Calculated properties

Crystal	Space group	Case	experiment	Functional	Calculated VBM–CBM gap [eV]
Bi2YSbS6	Cm	free-standing 2D crystal, 2 layers thick	-	HSE06@PBE	1.4
SiO2	Pna21	(100) surface, 10.2 Å film	bulk SiO2 (amorphous, fused silica): band gap = 8.9 eV	PBE+D3(BJ)	2.4
InGaO3	R3c	-	InGaO3 (β-Ga2O3 type, C2/m): band gap = 3.3 eV (approximate)	GW (G₀W₀@PBE)	3.1
GaAlO3	R-3	(0001)-oriented surface, 17.7 Å thin film	GaAlO3 (alloy, R-3c): band gap = 6.45 eV (film, XPS energy-loss onset)	HSE06@PBE	5.6
BiInCuZr	P4/nmm	(100)-oriented surface, 6.3 Å thin film	-	PW91	0.0
V2TiHfO8	Pm	-	-	PBEsol0	3.1
Sn2SSe	Pmn21	-	-	HSE06@PBE	0.9
lanthanum oxyselenide	P-3m1	(11-20)-oriented surface, 6.1 Å thin film	-	GGA-PBEsol	2.0